Calculated properties

We ran PBE on ScAl3O6 (space group P-3m1) and found that its enthalpy of formation is -3.0 eV atom⁻¹.
We ran SCAN on a neutral V_{Sn} center (next to 5 S and 1 Se) in a sheet of TiSn3S7Se (simulation box of 36 atoms) (remark: doubtful) and found that its conduction band minimum below the vacuum level is 5.6 eV.
When Sb2Se3 (orthorhombic, Pbnm setting, Pnma) is measured, the ionisation energy is 5.13 eV ((100) face, XPS valence band edge and secondary electron cut-off). When an ultrathin sheet of orthorhombic Sb2Se3 (1 monolayer) is calculated with PBEsol+D3, the E_vac − E_VBM is 5.1 eV.
When ordered GaTe0.75S0.25 (space group Cm) is calculated with rVV10, the bulk modulus is 27 GPa.
When VTaO4 (space group Cmmm) is calculated with PBEsol, the volume is 11 A^3/atom.
We ran r2SCAN on CdZnSiS4 (space group Imma) and found that its enthalpy of formation is -0.6 eV atom⁻¹.
When 3R-MoSe2 is calculated with LDA, the volume is 20 A^3/atom.
We ran PBEsol on the (11-20) surface of YAlO3 (space group R-3c) (7.9 Å film) and found that its computed energy gap is 4.0 eV.
When the (010) surface of Na2CdSnSe4 (space group C2/m) (8.0 Å film) is calculated with PBEsol, the mean nearest-neighbor separation is 2.660 Å, the geometric slab thickness excluding atomic radii is 6.976 Å and the smallest interatomic separation is 2.535 Å.
When a neutral Al vacancy (next to 6 Al, 2 Ru, 1 Ta and 3 Ti) in Ti2TaRuAl8 (space group Amm2) (36-atom cell, from the pure elements) is calculated with PBE, the E_form is 1.8 eV.
In experiments on WTe2 (Pmn21), a = 3.496, b = 6.282, c = 14.073 Å (orthorhombic Td, earlier experimental lattice parameter, on the paper's own axes) and the density is 9.44 g/cm³ (orthorhombic). When WTe2 (space group Pmn2_1) is calculated with PBE+D3(BJ), the lattice parameter along the a axis is 3.488 Å, the length of lattice vector b is 6.264 Å, the unit cell dimension c is 13.60 Å, the crystal density is 9.813 g/cm3, the mean nearest-neighbor separation is 2.746 Å and the mean interlayer d-spacing is 6.801 Å.
We ran LDA on an ultrathin sheet of 2H-WSSe (layer count 3) (remark: doubtful) and found that its E_vac − E_VBM is 4.0 eV.